Simulation summary

| crystal | symmetry | system | lab value | functional | remark | result |
|---|---|---|---|---|---|---|
| In2AlSb3 | P3m1 | - | - | r²SCAN | - | crystal density 5.185 g/cm^3; mean nearest-neighbour distance 2.751 angstrom; length of lattice vector a 4.545 angstrom; lattice parameter c 11.13 angstrom; mean Sb-site bond distance (CN = 4) 2.784 angstrom |
| ordered InP0.5As0.5 | Pm | Pm atomic arrangement with 56% mixed pairs | - | PBEsol | - | crystal density 5.235 g/cm^3; mean nearest-neighbour distance 2.565 angstrom; length of lattice vector a 7.311 angstrom; cell length b 4.225 angstrom; lattice parameter c 10.34 angstrom; lattice angle β of the conventional cell 90.06 degrees |
| GePb2O6 | C222 | - | - | r²SCAN | - | crystal density 4.880 g/cm^3; mean nearest-neighbour distance 1.878 angstrom; length of lattice vector a 5.881 angstrom; cell length b 10.08 angstrom; lattice parameter c 6.696 angstrom; mean Pb-site bond distance (CN = 4) 2.046 angstrom |
| rutile VO2 | P42/mnm | - | density 4.65 g/cm³ (tetragonal, theoretical density), a = 4.55, c = 2.86 Å (rutile R, high-temperature phase) | PBE | - | crystal density 4.563 g/cm^3; mean nearest-neighbour distance 1.931 angstrom; length of lattice vector a 4.601 angstrom; lattice parameter c 2.851 angstrom; mean V-site bond distance (CN = 6) 1.938 angstrom |
| Al2NP | R3m | - | - | PBEsol | - | crystal density 2.747 g/cm^3; mean nearest-neighbour distance 2.027 angstrom; length of lattice vector a 3.448 angstrom; lattice parameter c 17.43 angstrom; first-shell ⟨d⟩ at the Al site 2.083 angstrom |
| SnO | Pmn21 | - | SnO (tetragonal, P4/nmm): density 6.39 g/cm³ | r2SCAN+rVV10 | - | crystal density 5.921 g/cm^3; mean nearest-neighbour distance 2.124 angstrom; length of lattice vector a 3.312 angstrom; cell length b 5.770 angstrom; lattice parameter c 3.954 angstrom; closest interatomic contact involving tin 2.124 angstrom |
| NiGe | P213 | - | - | PBE | - | crystal density 8.220 g/cm^3; mean nearest-neighbour distance 2.474 angstrom; length of lattice vector a 4.734 angstrom; mean Ni-site bond distance (CN = 13) 2.709 angstrom |
| SnGe2Se3 | Immm | - | - | PBEsol | - | crystal density 6.018 g/cm^3; mean nearest-neighbour distance 2.790 angstrom; length of lattice vector a 4.012 angstrom; cell length b 5.699 angstrom; lattice parameter c 12.09 angstrom; mean Se-site bond distance (CN = 6) 2.847 angstrom |
| NiTaSe2Te2 | P-6m2 | - | - | rVV10 | - | crystal density 7.693 g/cm^3; mean nearest-neighbour distance 2.623 angstrom; length of lattice vector a 3.598 angstrom; lattice parameter c 12.56 angstrom; mean Ni-site bond distance (CN = 6) 2.590 angstrom |
| K5SCl3 | P-62m | - | - | LDA | - | crystal density 1.603 g/cm^3; mean nearest-neighbour distance 2.915 angstrom; length of lattice vector a 9.747 angstrom; lattice parameter c 4.205 angstrom; mean S-site bond distance (CN = 6) 2.986 angstrom |
| L21-TiNi2Al | - | - | density 6.38 g/cm³ (DO3), a = 5.895 Å (Heusler, fully ordered, Guinier X-ray powder diffraction) | LDA | - | crystal density 6.638 g/cm^3; mean nearest-neighbour distance 2.500 angstrom; length of lattice vector a 5.773 angstrom; mean Ni-site bond distance (CN = 8) 2.500 angstrom |
| Li4BaN2 | I41/amd | - | - | PBEsol | - | crystal density 3.137 g/cm^3; mean nearest-neighbour distance 2.088 angstrom; length of lattice vector a 3.824 angstrom; lattice parameter c 27.97 angstrom; mean Ba-site bond distance (CN = 6) 2.808 angstrom |
| TiZrMo4N6 | P3m1 | - | - | PBE | - | crystal density 8.098 g/cm^3; mean nearest-neighbour distance 2.176 angstrom; length of lattice vector a 2.897 angstrom; lattice parameter c 17.13 angstrom; mean Ti-site bond distance (CN = 6) 2.141 angstrom |
| In | P6/mmm | - | In (face-centred tetragonal, I4/mmm): density 7.3 g/cm³ (293.2 K) | PBE | - | crystal density 6.769 g/cm^3; lattice parameter c 3.163 angstrom |
| Ga2B3N3As2 | Cm | - | - | PBE | - | crystal density 5.357 g/cm^3; mean nearest-neighbour distance 1.749 angstrom; length of lattice vector a 10.03 angstrom; cell length b 3.223 angstrom; lattice parameter c 7.747 angstrom; lattice angle β of the conventional cell 115.8 degrees |
| Ni3Au3Sn2 | Pm | - | - | PBEsol | - | crystal density 13.31 g/cm^3; mean nearest-neighbour distance 2.588 angstrom; length of lattice vector a 5.436 angstrom; cell length b 4.232 angstrom; lattice parameter c 5.450 angstrom; lattice angle β of the conventional cell 92.15 degrees |
| SrPd | Cmcm | - | a = 4.19, b = 11.31, c = 4.52 Å (on the paper's own axes) | PBE | - | crystal density 5.788 g/cm^3; mean nearest-neighbour distance 3.006 angstrom; length of lattice vector a 4.285 angstrom; cell length b 11.40 angstrom; lattice parameter c 4.558 angstrom; mean Pd-site bond distance (CN = 2) 2.796 angstrom |
| In8N5P3 | P3m1 | - | - | PBE | - | crystal density 5.744 g/cm^3; mean nearest-neighbour distance 2.287 angstrom; length of lattice vector a 3.803 angstrom; lattice parameter c 24.97 angstrom; first-shell ⟨d⟩ at the In site 2.319 angstrom |
| La2Sc2SnSi | I4mm | - | - | PBEsol | - | crystal density 5.413 g/cm^3; mean nearest-neighbour distance 3.012 angstrom; length of lattice vector a 4.399 angstrom; lattice parameter c 16.31 angstrom; mean Sn-site bond distance (CN = 9) 3.178 angstrom |
| InGaAlP3 | Cm | - | - | PBEsol | - | crystal density 3.858 g/cm^3; mean nearest-neighbour distance 2.386 angstrom; length of lattice vector a 13.11 angstrom; cell length b 3.948 angstrom; lattice parameter c 5.599 angstrom; lattice angle β of the conventional cell 115.3 degrees |
| RuCo | R-3m | - | - | PBEsol | not the ground state | crystal density 11.13 g/cm^3; mean nearest-neighbour distance 2.548 angstrom; length of lattice vector a 2.582 angstrom; lattice parameter c 12.40 angstrom; closest interatomic contact involving ruthenium 2.548 angstrom |
| CoAlNi | P3m1 | - | - | PBEsol | - | crystal density 7.020 g/cm^3; mean nearest-neighbour distance 2.458 angstrom; length of lattice vector a 2.600 angstrom; lattice parameter c 5.844 angstrom; mean Al-site bond distance (CN = 12) 2.529 angstrom |
| Mo6SiAs | Pm-3 | - | - | PBE | - | crystal density 9.406 g/cm^3; mean nearest-neighbour distance 2.521 angstrom; length of lattice vector a 4.930 angstrom; mean Mo-site bond distance (CN = 14) 2.865 angstrom |
| GeGa4Te7 | P-3m1 | - | - | rev-vdW-DF2 | - | crystal density 6.396 g/cm^3; mean nearest-neighbour distance 2.817 angstrom; length of lattice vector a 4.100 angstrom; lattice parameter c 22.20 angstrom; mean Ga-site bond distance (CN = 6) 2.892 angstrom |
| ScNi2 | Fd-3m | -0.5% biaxial strain in the (001) plane | - | PBEsol | - | crystal density 6.851 g/cm^3; mean nearest-neighbour distance 2.536 angstrom; minimum distance from Ni to its nearest neighbors 2.397 angstrom; distance from nickel to the furthest atom in its first coordination sphere 2.409 angstrom; lattice strain Δd/d_0 of the (001) planes 0.547 % |
| Co2CuAl | P4/mmm | - | - | PBEsol | - | crystal density 7.822 g/cm^3; mean nearest-neighbour distance 2.428 angstrom; length of lattice vector a 2.830 angstrom; lattice parameter c 5.525 angstrom; mean Cu-site bond distance (CN = 12) 2.548 angstrom |
| TiNbRu2 | Pmma | - | - | PBE | - | crystal density 9.315 g/cm^3; mean nearest-neighbour distance 2.646 angstrom; length of lattice vector a 4.423 angstrom; cell length b 3.080 angstrom; lattice parameter c 8.976 angstrom; mean Nb-site bond distance (CN = 14) 2.917 angstrom |
| ScLiC2 | P4/nmm | - | - | PBE | - | crystal density 2.906 g/cm^3; mean nearest-neighbour distance 1.771 angstrom; length of lattice vector a 3.350 angstrom; lattice parameter c 7.729 angstrom; mean Li-site bond distance (CN = 8) 2.291 angstrom |
| La3Tl | Pm-3m | +1.2% biaxial strain parallel to (001) | - | r²SCAN | - | crystal density 7.846 g/cm^3; mean nearest-neighbour distance 3.580 angstrom; minimum distance from Tl to its nearest neighbors 3.580 angstrom; distance from thallium to the furthest atom in its first coordination sphere 3.627 angstrom; lattice strain Δd/d_0 of the (001) planes -1.443 % |
| Lu2ScZn9 | P-3m1 | - | - | PBE | - | crystal density 7.556 g/cm^3; mean nearest-neighbour distance 2.902 angstrom; length of lattice vector a 5.880 angstrom; lattice parameter c 7.218 angstrom; mean Zn-site bond distance (CN = 12) 2.942 angstrom |
| GeAs2S2Te2 | Imm2 | - | - | PBE | - | crystal density 4.699 g/cm^3; mean nearest-neighbour distance 2.485 angstrom; length of lattice vector a 5.404 angstrom; cell length b 5.709 angstrom; lattice parameter c 12.41 angstrom; first-shell ⟨d⟩ at the As site 2.776 angstrom |
| ZrPtSi | P4/nmm | - | - | PBEsol | - | crystal density 9.075 g/cm^3; mean nearest-neighbour distance 2.634 angstrom |